DFT results

According to rVV10, WTeSe4 (P2/m) has a volume of 26.2 Å³/atom.
According to hybrid DFT (HSE06), Ge5C (P2_1) (+1.5% uniaxial strain along [010]) has a volume of 17.2 Å³/atom.
According to DFT (r2SCAN), Fr3ScF6 (I4/m) has a volume of 23.2 Å³/atom.
At the SOGGA level, Heusler TiCo2Al (Fm-3m) shows a volume of 11.9 Å³/atom.
At the hybrid DFT (HSE06) level, the potassium sodium silver telluride K3Na2AgTe3 (Amm2) shows a volume of 32.3 Å³/atom.
According to CHGNet 0.3.0+D3(BJ) (machine-learned potential), Ga3InP3As (R3m) (-0.5% biaxial strain in the (0001) plane) has a volume of 21.8 Å³/atom.
At the PET-MAD-S 1.6 (machine-learned potential) level, the magnesium cadmium sulfide MgCd3S4 (I-42m) shows a volume of 24.6 Å³/atom.
At the DFT (PBEsol) level, GaAl3PAs3 (Cm) (-0.5% biaxial strain in the (010) plane) shows a volume of 22.0 Å³/atom.
At the DFT (r2SCAN) level, TaSnSe2 (P-6m2) shows a volume of 23.7 Å³/atom.
At the optB88-vdW level, Mg2Cd2S3Te (R3m) shows a volume of 27.1 Å³/atom.
At the PET-OMat-S (machine-learned potential) level, the palladium boride PdB (Cmcm) (remark: doubtful: it relaxed to a cell whose proportions differ from the given one's by over 8%) shows a volume of 10.8 Å³/atom.
According to WC, NaKRbCsS2 (Pmm2) has a volume of 31.3 Å³/atom.
According to rVV10, SnHfS2Te2 (P3m1) has a volume of 27.4 Å³/atom.
According to MACE-MPA-0+D3(BJ) (machine-learned potential), the tin oxide Sn2O3 (C2/m) (+2% biaxial strain in the (001) plane) has a volume of 15.5 Å³/atom.
According to DFT (r2SCAN), In3AsN2 (Cmc2_1) has a volume of 19.0 Å³/atom.
According to MACE-MPA-0 (machine-learned potential), the mercury zinc selenide Hg2ZnSe3 (Imm2) has a volume of 28.3 Å³/atom.
At the MACE-MPA-0 (machine-learned potential) level, the Ir-Cu-Zn compound Ir2CuZn5 (I4/mmm) shows a volume of 13.8 Å³/atom.
According to DFT (PBEsol), the rubidium thallium niobium selenide RbTl2NbSe4 (I-42m) (at 1 GPa) has a volume of 29.8 Å³/atom.
According to DFT (PBEsol), the Cd-Zn-Sn compound CdZnSn (P6_3mc) has a volume of 22.1 Å³/atom.
At the r2SCAN+D3(BJ)+SOC level, Sn3NbS2Se6 (P3m1) shows a volume of 23.9 Å³/atom.
At the DFT (LDA) level, the Y-Ag-Cu compound Y2AgCu (P4/mmm) shows a volume of 20.9 Å³/atom.
According to DFT (PBEsol), NbO2 (C2/m) has a volume of 13.0 Å³/atom. Experimentally, NbO2 (I41/a) has a volume of 11.59 Å³/atom (diffraction).
At the SevenNet-l3i5 (machine-learned potential) level, the Ti-Cu compound TiCu7 (Fm-3m) shows a volume of 12.5 Å³/atom.
At the DFT (LDA) level, GaSeI (C2/m) shows a volume of 29.7 Å³/atom.